Computed values

TaNbO5 [Amm2] / GGA-PBEsol (remark: doubtful: the cells may differ in a second way, such as a distortion that only some of them made, so their differences needn't come from the stated change) / energy relative to the ordered P2/m structure -1.057 meV per atom
HfPtSi2 [Pmn21], -3.6% biaxial strain in the (001) plane, other dimensions held / GGA-PBE / density of states N(E) averaged over approximately E_F ± 0.2 eV 0.276 states/eV per atom / average in-plane stress (tensile positive) -16.99 GPa
TaNbC [P2/m] / PET-OMat-S (machine-learned potential) / lowest optical-branch frequency at the BZ center (negative for an imaginary mode) 124.6 cm⁻¹
hexagonal MoCo [P-6m2], on the lattice of MoRu / GGA-PBEsol / density of states N(E) averaged over approximately E_F ± 0.2 eV 1.142 states/eV per atom / mean Fermi speed 3.469 10⁵ m/s / spin polarization P close to the Fermi level -14.48 % / largest on-site spin moment 0.805 μ_B
rhombohedral TaNbSi2 [R-3m] / r²SCAN / density of states N(E) averaged over approximately E_F ± 0.2 eV 0.566 states/eV per atom
WMo3S8 [Imm2] / GFN1-xTB (tight binding) (remark: doubtful: it relaxed to a cell whose proportions differ from the given one's by over 8%) / calculated direct band gap 1.249 eV
orthorhombic Sc4HfZrO10 [Amm2] / MACE-MPA-0+D3(BJ) (machine-learned potential) / K_0 162 GPa
Ga6P2As3Sb [Cm], +6.75% shear strain between [100] and [010] / GFN1-xTB (tight binding) / energy relative to the unstrained structure 8.936 meV per atom / τ 1.745 GPa
MnCoPdNi [Pmm2] / GGA-PBE / V/N 12.8 A^3/atom
orthorhombic GeSi2C3 [Imm2] / PET-OMAD-S (machine-learned potential) / enthalpy of formation 0.46 eV/atom
akimotoite (MgSiO3) [R-3] / PET-OMat-S (machine-learned potential) / lowest optical-branch frequency at the BZ center (negative for an imaginary mode) 266.5 cm⁻¹
monoclinic AlTaO4 [C2/c] / SevenNet-0 (machine-learned potential) / V/N 9.6 A^3/atom; vs expt.: AlTaO4 (C2/m): volume 11.73 Å³/atom (diffraction)
cubic MgRu2 [Fd-3m] / GGA-PBEsol / net magnetic moment μ 0.29 μB per atom
alpha-Si3N4, +0.5% uniaxial strain along [1-100] / GFN1-xTB (tight binding) (remark: doubtful) / hole effective mass (harmonic mean over directions) 2.382 m_0
cubic Mg3CTe [Pm-3m], -0.8% biaxial strain in the (001) plane / PBE0@PBE / calculated band-gap energy 1.99 eV
tetragonal In4SbAs2P [P-42m], -3% biaxial strain in the (110) plane, other dimensions held / GGA-PBEsol / mean nearest-neighbor separation 2.569 Å / shortest As–neighbor distance in the first coordination shell 2.593 Å / d_max from As to its first coordination shell 2.605 Å
tetragonal SnSi4Ge5 [I-4m2] / PET-OMat-S (machine-learned potential) / K_0 65 GPa
HfZrS2Se2, two-dimensional (2D) nanosheet, +2% biaxial strain in its plane / GGA-PBE / conduction band minimum below the vacuum level 5.21 eV
rhombohedral SnSi11 [R3], +4.5% biaxial strain in the (0001) plane, other dimensions held / GGA-PBEsol / calculated direct band gap 0.219 eV
tetragonal AgCuIn4 [I422], +3% uniaxial strain along [001] / PET-MAD-S 1.6 (machine-learned potential) (remark: without LO-TO splitting) / top zone-centre optical mode 158 cm⁻¹
rock-salt MnO / GGA-PBEsol (remark: not the ground state; doubtful) / density of states N(E) averaged over approximately E_F ± 0.2 eV 0.527 states/eV per atom
InAlAsP [Pmn21] / GGA-PBEsol / enthalpy of formation -0.34 eV/atom
In2S3 [R-3m] / GW (G0W0@PBE) / calculated band-gap energy 1.07 eV; vs expt.: In2S3 (β, I41/amd): band gap 2.0 eV (direct)
tetragonal InFePBr [P4mm], on the lattice of InScPBr / rev-vdW-DF2 / density of states N(E) averaged over approximately E_F ± 0.2 eV 0.942 states/eV per atom / mean Fermi speed 1.922 10⁵ m/s / spin polarization P close to the Fermi level -12.81 % / largest on-site spin moment 2.890 μ_B